Simulation summary

At the HSE06 level, Cs4PbGe3Cl12 (Im-3m) shows a calculated band gap of 1.6 eV.

At the r2SCAN+U level, Cs4NpF10 (I4/m) shows a calculated band gap of 0.4 eV.

At the HSE06 level, Rb2CrBr2Cl2 (Cmce) shows a calculated band gap of 2.9 eV.

At the HSE06 level, TiPdGe (Pnma) shows a calculated band gap of 0.0 eV.

At the HSE06 level, Mn2AuSe4 (C2/m) shows a calculated band gap of 0.0 eV.

At the r2SCAN level, Ba3In2 (C2/c) shows a calculated band gap of 0.0 eV.

According to HSE06, Sn2GeSe3 (Immm) has a calculated band gap of 0.0 eV.

At the r2SCAN level, Sr3Cu4Zn4 (C2/m) shows a calculated band gap of 0.0 eV.

At the HSE06 level, C16H11ClO2 (P-1) shows a calculated band gap of 3.6 eV.

At the GW (G0W0 from HSE06) level, CdZnSn2Sb4 (I-4) shows a calculated band gap of 0.3 eV.

According to HSE06, Rb3Sr2CeO6 (C2/m) has a calculated band gap of 0.4 eV.

According to HSE06, Li2Sc2ZrS6 (C2/m) has a calculated band gap of 2.2 eV.

At the HSE06 level, RbPdF4 (C2/c) shows a calculated band gap of 2.5 eV.

At the r2SCAN level, Ti5WZn4 (P4/mmm) shows a calculated band gap of 0.0 eV.

At the HSE06 level, InGaS3 (C2/m) shows a calculated band gap of 2.3 eV. When InGaS3 (P61) is measured, the band gap is 2.73 eV (imaging spectroscopic ellipsometry).

At the HSE06 level, TlAgMnBr4 (P21/m) shows a calculated band gap of 3.9 eV.

According to HSE06, AgGaTe2 (P21/c) has a calculated band gap of 1.3 eV. In experiments on AgGaTe2 (chalcopyrite, I-42d), the band gap is 1.32 eV (300 K).

According to r2SCAN, Mg3CoRh2Sn3 (P-62m) has a calculated band gap of 0.0 eV.

According to HSE06, Na3Pa2TiSe6 (C2/m) has a calculated band gap of 0.0 eV.

At the HSE06 level, InSbTe3 (R3m) shows a calculated band gap of 0.3 eV.

At the HSE06 level, LiVTe3O12 (P2) shows a calculated band gap of 3.2 eV.

At the HSE06 level, SrLa2O4 (Cmcm) shows a calculated band gap of 4.0 eV.

At the r2SCAN level, Ba2Zn3 (Cmce) shows a calculated band gap of 0.0 eV.

At the r2SCAN level, VWNi6 (Pmm2) shows a calculated band gap of 0.0 eV.

According to r2SCAN, CaInF6 (Fm-3m) has a calculated band gap of 0.0 eV.

At the HSE06 level, potassium difluoroiodate (KIO2F2) (Pca21) shows a calculated band gap of 5.7 eV.

At the HSE06 level, Hf2ON2 (C2) shows a calculated band gap of 3.5 eV.

At the r2SCAN level, Ca2Ag2Au (C2/m) shows a calculated band gap of 0.0 eV.

At the GW (G0W0 from r2SCAN) level, wurtzite-derived magnesium germanium nitride shows a calculated band gap of 4.6 eV. Experiment gives MgGeN2 (Pna21) a band gap of 4.28 eV (film, optical transmittance).

According to r2SCAN, Ba3Pd8Ag (R3m) has a calculated band gap of 0.0 eV.

According to r2SCAN, ZrPtCuZn (F-43m) has a calculated band gap of 0.0 eV.

According to HSE06, RbRa4O5 (C2/m) has a calculated band gap of 0.0 eV.